Calculated properties

[rev-vdW-DF2] Rb2Ge2Cl3I3 (Pmmm): softest optical mode frequency at q = 0 (negative if unstable) = -147.8 1/cm
[GFN1-xTB (tight binding)] diamond (C): compression modulus = 530 GPa [experiment: bulk modulus 442 GPa (diamond, isothermal)]
[DFT-PBE] Hf3Nb5C2N6 (Amm2, #38): DOS within ~0.4 eV of EF = 0.355 states/eV per atom
[DFT-PBEsol] Mn2NiCuSb2 (R3m, #160), -0.8% uniaxial strain along [0001]: DOS within ~0.2 eV of EF = 0.395 states/eV per atom, spin polarisation of the electronic states near the Fermi level = -5.20 %, max. atomic spin moment ms = 3.842 Bohr magnetons, elastic strain energy = 0.505 meV per atom, uniaxial stress (tension positive) = -1.088 GPa
[PW91] NiSi2 (Fm-3m, #225), +2% biaxial strain in the (111) plane: DOS within ~0.2 eV of EF = 0.316 states/eV per atom, ⟨vF⟩ = 6.714 10⁵ m/s
[DFT-r2SCAN] LiH (Fm-3m, #225): average volume per atom = 8.0 Å3/atom [experiment: volume 8.45 Å³/atom (diffraction)]
[rev-vdW-DF2] ordered Cd0.5Zn0.5S (P-6m2, #187): ΔEf = -0.46 eV per atom
[SevenNet-0 (machine-learned potential)] BaAl2TiO6 (Imm2, #44): average volume per atom = 11.0 Å3/atom
[PET-OMat-S (machine-learned potential)] SnPb2Si3Ge6 (P31m), -0.8% biaxial strain in the (0001) plane: elastic strain energy = 1.067 meV per atom, half-trace of the in-plane stress tensor (compression negative) = -0.821 GPa
[PBEsol+D3] ZnPbCl6 (R-3, #148) (remark: doubtful): directionally averaged hole effective mass (harmonic mean) = 0.804 m_0
[optB88-vdW] ordered WSe0.5Te1.5 (P-3m1, #164), P-3m1 order with 5% unlike pairs (remark: doubtful: it includes the strain energy of another functional's geometry): energy relative to the P3m1 ordering with 20% unlike pairs = 1.789 meV per atom
[PBE+U] Mn6ZrO8 (R-3m, #166): max. atomic spin moment ms = 4.590 Bohr magnetons
[vdW-DF-C09] La2NiAlO6 (P4/mmm) (remark: doubtful): magnetic moment = 0.03 μB/atom
[PET-OMat-S (machine-learned potential)] NbTi3O8 (C2/m, #12), -0.75% biaxial strain in the (001) plane: average volume per atom = 11.1 Å3/atom
[optB86b-vdW] Sc3IrC4 (Immm, #71): DOS within ~0.2 eV of EF = 0.325 states/eV per atom
[r²SCAN+rVV10] WMo2ReS8 (Imm2, #44): DOS within ~0.4 eV of EF = 0.224 states/eV per atom